First-principles data

compound	symmetry	method	result	measured
MoO3	Pmc21	DFT-HSE06	theoretical Eg^dir 3.30 eV	MoO3 (orthorhombic alpha-MoO3, Pnma): smallest direct gap = 3.2 eV (nanostructure, diffuse reflectance spectroscopy)
Te2Se	P2/c	DFT-HSE06	theoretical Eg^dir 1.47 eV	-
WSb2O6	Pc	DFT-HSE06	theoretical Eg^dir 3.05 eV; theoretical band-gap energy (incl. SOC) 2.93 eV; calculated density 6.67 g/cm^3; energy above the convex hull of competing phases -4 meV atom⁻¹	WSb2O6 (tungstibite, P21212): density = 6.9 g/cm³ (single crystal); WSb2O6 (P-1): band gap = 2.42 eV (nanostructure, UV-vis absorption edge of a suspension)
MgBeS2	I-42d	HSEsol	theoretical Eg^dir 3.96 eV; calculated density 2.28 g/cm^3; energy above the convex hull of competing phases 77 meV atom⁻¹	-
(NO)2(B2F7)(BF4)	C2	DFT-HSE06	theoretical Eg^dir 5.09 eV	-
KHg2NbMo2Te2Se4	Cmcm	DFT-HSE06	theoretical Eg^dir 1.12 eV	-
NaCaLa(O2)F4	Cm	DFT-PBEsol	theoretical Eg^dir 3.96 eV	-
orthorhombic perovskite PbZrO3	Pbam	r2SCANh	theoretical Eg^dir 3.93 eV; theoretical band-gap energy (incl. SOC) 3.63 eV; calculated density 8.04 g/cm^3	density = 8.3 g/cm³
NaInS2	R-3m	DFT-HSE06	theoretical Eg^dir 3.03 eV	-
TlNbS3	Pnma	DFT-HSE06	theoretical Eg^dir 0.88 eV	-
BaC2O5	C2/c	DFT-HSE06	theoretical Eg^dir 6.86 eV; theoretical band-gap energy (incl. SOC) 6.80 eV; calculated density 2.86 g/cm^3; energy above the convex hull of competing phases 46 meV atom⁻¹	-
AgBeAlO3	P3m1	DFT-HSE06	theoretical Eg^dir 4.13 eV; theoretical band-gap energy (incl. SOC) 3.23 eV	-
Cu2TiTe3	Imm2	DFT-HSE06	theoretical Eg^dir 1.25 eV	-
Be2Ga3BO8	R3	DFT-HSE06	theoretical Eg^dir 5.57 eV	-
Bi3ZnGe3As5O24	P3	DFT-HSE06	theoretical Eg^dir 4.16 eV; calculated density 6.77 g/cm^3; energy above the convex hull of competing phases 20 meV atom⁻¹	-
Rb2KCd7TlIn3Sb13	Cm	DFT-HSE06	theoretical Eg^dir 0.86 eV	-
SnTe	P213	HSEsol	theoretical Eg^dir 1.14 eV; theoretical band-gap energy (incl. SOC) 0.98 eV; calculated density 6.53 g/cm^3; energy above the convex hull of competing phases 40 meV atom⁻¹	SnTe (Fm-3m): band gap = 0.18 eV; SnTe (cubic, Fm-3m): density = 6.5 g/cm³ (298 K); SnTe (phase not stated): band gap = 0.3 eV (4 K, approximate)
Cd2GaSbS2	Cmc21	DFT-HSE06	theoretical Eg^dir 0.83 eV; theoretical band-gap energy (incl. SOC) 0.76 eV	-
Ag3Sn3Ge2P6	I-43m	HSEsol	theoretical Eg^dir 1.34 eV; theoretical band-gap energy (incl. SOC) 1.32 eV; calculated density 5.57 g/cm^3; energy above the convex hull of competing phases 67 meV atom⁻¹	-
HfW2O8	P-31c	DFT-HSE06	theoretical Eg^dir 5.14 eV	-
MgBeP2S6	P-31c	HSE06+D3	theoretical Eg^dir 3.63 eV; calculated density 2.62 g/cm^3; energy above the convex hull of competing phases 68 meV atom⁻¹	-
BeP2	P21	DFT-HSE06	theoretical Eg^dir 1.98 eV; calculated density 2.44 g/cm^3; energy above the convex hull of competing phases 50 meV atom⁻¹	BeP2 (phase not stated): density = 2.49 g/cm³
NF3	P-3	DFT-HSE06	theoretical Eg^dir 8.82 eV	-
SO2	Imm2	HSE06+D3	theoretical Eg^dir 5.01 eV; calculated density 1.85 g/cm^3; energy above the convex hull of competing phases 24 meV atom⁻¹	SO2 (phase not stated): density = 1.928 g/cm³ (82 K)
AuGaO2	P63/mmc	DFT-HSE06	theoretical Eg^dir 2.69 eV	-
Al2GeS	I-42d	DFT-HSE06	theoretical Eg^dir 2.13 eV; calculated density 3.00 g/cm^3; energy above the convex hull of competing phases 47 meV atom⁻¹	-
In2TeS4	I4/m	HSE06+D3	theoretical Eg^dir 2.84 eV; theoretical band-gap energy (incl. SOC) 2.45 eV; calculated density 4.75 g/cm^3; energy above the convex hull of competing phases 58 meV atom⁻¹	-
Sr8Bi4OF2	I4/mmm	DFT-HSE06	theoretical Eg^dir 1.44 eV	-
Ba2SrAg3Cu3Si3Te12	P1	DFT-HSE06	theoretical Eg^dir 1.99 eV	-
Sr2TeF2	I4/mmm	DFT-HSE06	theoretical Eg^dir 3.47 eV	-
PdGe2O6	P42/mnm	DFT-HSE06	theoretical Eg^dir 2.69 eV; theoretical band-gap energy (incl. SOC) 2.70 eV	-
IrAsS	R3m	r2SCAN+D4	theoretical Eg^dir 2.00 eV	-